Computed values

| Crystal | Symmetry | Case | Functional | Remark | Result | measured |
|---|---|---|---|---|---|---|
| ZnGa2GeO6 | P-3m1 | S substituting for O (next to 3 Ga), 1 in 24 | hybrid DFT (HSE06) | - | calculated largest gap near E_F 1.216 eV; calculated E_gap (HOMO-LUMO) 1.216 eV | - |
| orthorhombic InGa4AlP6 | Pmm2, orthorhombic | Sn atom occupying a Ga lattice site (SnGa) (site 2 of 4), 1 in 8 | hybrid DFT (HSE06) | - | calculated largest gap near E_F 1.856 eV; calculated E_gap (HOMO-LUMO) 0.000 eV | - |
| zinc-blende ZnSe | F-43m | - | DD-r2SCANH | - | calculated largest gap near E_F 2.830 eV; calculated E_gap (HOMO-LUMO) 2.830 eV | band gap 2.58 eV (298 K) |
| monoclinic YBiO3 | C2/c, monoclinic | Sn atom occupying a Bi lattice site (SnBi), 1 in 8 | HISS | doubtful | calculated largest gap near E_F 2.090 eV | YBiO3 (defective fluorite-type cubic, Fm-3m): smallest direct gap 3.6 eV (film, spectroscopic ellipsometry and optical transmission) |
| rhombohedral Tl2O (dithallium oxide) | R-3m, rhombohedral | neutral Cu at an interstitial site (Cu_{i}), 24-atom cell | hybrid DFT (HSE06) | - | calculated largest gap near E_F 0.577 eV; calculated E_gap (HOMO-LUMO) 0.000 eV | - |
| trigonal Ga11GeSe6S6 | P3, trigonal | middle pair | GW (G0W0@r2SCAN) | - | calculated largest gap near E_F 1.831 eV; calculated E_gap (HOMO-LUMO) 1.831 eV | - |
| tetragonal CsPb2F5 | I4/mmm, tetragonal | Cl atom occupying a F lattice site (ClF) (4-fold site), 1 in 20 | DD-RSH-CAM | - | calculated largest gap near E_F 6.137 eV; calculated E_gap (HOMO-LUMO) 6.137 eV | - |
| hexagonal GaSe (gallium monoselenide) | P-6m2, hexagonal | B atom occupying a Se lattice site (BSe) (site 1 of 2), 1 in 16 | rVV10 | - | calculated largest gap near E_F 0.376 eV; calculated E_gap (HOMO-LUMO) 0.000 eV | undoped GaSe (P-6m2): band gap 2.0 eV (300 K) |